HSE06@PBE gives ZrHfO4 (space group #115) (P = 6 GPa) a calculated smallest direct gap of 6.387 eV.

HSEsol gives InVO4 (space group #65) a calculated band gap of 1.99 eV.

RPBE predicts that Mg2ZnCdO4 (space group #115) (under uniaxial strain of -1% in the [110] direction) has a calculated band gap of 1.38 eV.

DFT (LDA) predicts that tetragonal PbTiO3 (space group P4mm) (+2.4% biaxial strain in the (100) plane, other dimensions held) has a calculated smallest direct gap of 2.763 eV.

DFT (PBEsol) predicts that MgSiNSb (space group P3m1) (+2% uniaxial strain along [0001]) has an energy relative to the unstrained cell of 2.329 meV/atom and a uniaxial stress, positive in tension of 1.832 GPa.

DFT (PBEsol) gives tetragonal Ruddlesden–Popper La4Ni3O10 (remark: doubtful) a net moment of 0.03 μB per atom.

DFT (LDA) gives ZrTiN2 (space group #187) (+1.5% biaxial strain in (0001), no Poisson relaxation) a density of states within about 0.2 eV of the Fermi level of 0.261 states/eV per atom, a mean Fermi velocity of 4.261 10⁵ m/s, an energy relative to the unstrained cell of 9.398 meV/atom and a mean in-plane stress, positive in tension of 10.02 GPa.

DFT (PBE) predicts that AlTaO4 (space group #65) (+2% biaxial strain in (100), no Poisson relaxation) has an energy relative to the unstrained cell of 13.76 meV/atom and a mean in-plane stress, positive in tension of 10.29 GPa.

DFT (r2SCAN) predicts that K2TaNbO6 (space group #38) has a calculated smallest direct gap of 2.700 eV.

optB88-vdW gives w-BN an elastic Debye temperature of 1898 K. Experiment gives it a Debye temperature of 1460 K (w-BN (wurtzite)).

DFT (PBEsol) predicts that In4GaSb3N2 (space group Imm2) has a density of 6.408 g/cm³, a mean distance to the nearest neighbour of 2.298 Å, a lattice constant a of 4.030 Å, a lattice constant b of 20.29 Å, a lattice constant c of 5.847 Å and a mean distance from the N site to its 4 nearest neighbours of 2.170 Å.

PBE+D3(BJ) gives SnMoS4 (space group P-6m2) (-1% biaxial strain in the (0001) plane) (remark: without LO-TO splitting) a top optical phonon of 433 cm⁻¹.

DFT (r2SCAN) predicts that MnFeCo6 (space group #123) (under uniaxial strain of -2.4% in the [110] direction) has a net moment of 1.92 μB per atom.

SCAN predicts that Ta4Ge3C (space group P-43m) has an energy of formation of 0.70 eV per atom.

MACE-MPA-0 (machine-learned potential) gives Zn2SiGeP4 (space group #7) an energy of formation of -0.27 eV per atom.

DFT (LDA) gives GaSe (space group #140) (under uniaxial strain of +1.2% in the [110] direction) a volume of 21.5 Å³ per atom. Experiment gives unstrained GaSe (P63/mmc) a volume of 24.13 Å³/atom (diffraction).

rev-vdW-DF2 predicts that ZnCl2 (space group C2/m) has a density of 3.565 g/cm³, a mean distance to the nearest neighbour of 2.473 Å, a lattice constant a of 6.170 Å, a lattice constant b of 3.562 Å, a lattice constant c of 5.777 Å and a β of the conventional cell of 90.04 °. As measured, ZnCl2 (phase not stated) has a density of 2.9 g/cm³ (298 K).

PET-OMAD-S (machine-learned potential) gives PbSn4S5 (space group I4/mmm) (+0.75% biaxial strain in the (001) plane) an energy relative to the unstrained cell of 1.313 meV/atom and a mean in-plane stress, positive in tension of 1.136 GPa.

DFT (r2SCAN) predicts that NaTiO3 (space group #99) has a volume of 13.0 Å³ per atom.

revPBE predicts that MoSi2-type Au2Al (uniaxial ε_[001] = -3%, ε⊥ = 0) has a density of states within about 0.2 eV of the Fermi level of 0.247 states/eV per atom and a mean Fermi velocity of 11.32 10⁵ m/s.

EAM (force field) gives Fe7Co4Ni3 (space group #123) (under uniaxial strain of -1.5% in the [001] direction) an energy relative to the unstrained cell of 0.392 meV/atom and a uniaxial stress, positive in tension of -0.738 GPa.

PET-OMAD-S+D3(BJ) (machine-learned potential) predicts that HfSnS4 (space group #164) (under uniaxial strain of +0.8% in the [11-20] direction) has an energy relative to the unstrained cell of 0.516 meV/atom and a uniaxial stress, positive in tension of 0.988 GPa.

DFT (PBEsol) gives HfLiTeSe (space group #160) (P = 8 GPa) a density of states within about 0.2 eV of the Fermi level of 0.376 states/eV per atom and a mean Fermi velocity of 5.556 10⁵ m/s.

PET-MAD-S 1.6+D3(BJ) (machine-learned potential) gives Ga2TeSe (space group #186) (+3% biaxial strain in (0001), no Poisson relaxation) (remark: without LO-TO splitting) a top optical phonon of 286 cm⁻¹.

DFT (PBEsol) gives Ti3CN2 (space group #71) a lattice constant a of 2.993 Å, a lattice constant b of 4.229 Å, a lattice constant c of 9.000 Å, a density of 5.353 g/cm³ and a mean distance to the nearest neighbour of 2.111 Å.

DFT (r2SCAN) gives Hf2Zr2S3Se5 (space group #156) (+3% biaxial strain in (0001), no Poisson relaxation) a hole mass (harmonic mean over directions) of 0.627 m_e.

PET-OMat-S (machine-learned potential) gives Pb2Cd2SnTe5 (space group #160) (remark: without LO-TO splitting) a top optical phonon of 127 cm⁻¹.

DFT (r2SCAN) predicts that In3Al4P3As4 (space group #160) has a hole mass (harmonic mean over directions) of 0.264 m_e.

DFT (PBE) gives MgZn5O6 (space group #115) (under uniaxial strain of -1.5% in the [100] direction) a volume of 12.3 Å³ per atom.

DFT (PBE) gives HfTi4N5 (space group #71) a density of states within about 0.2 eV of the Fermi level of 0.419 states/eV per atom.

SevenNet-0+D3(BJ) (machine-learned potential) gives Hf2ZrSe6 (space group #164) (remark: without LO-TO splitting) a top optical phonon of 248 cm⁻¹.

DFT (r2SCAN) predicts that TiTa2Al9 (space group Fmmm) (+0.5% biaxial strain in the (001) plane) has a density of states within about 0.4 eV of the Fermi level of 0.249 states/eV per atom, an energy relative to the unstrained cell of 0.830 meV/atom and a mean in-plane stress, positive in tension of 1.698 GPa.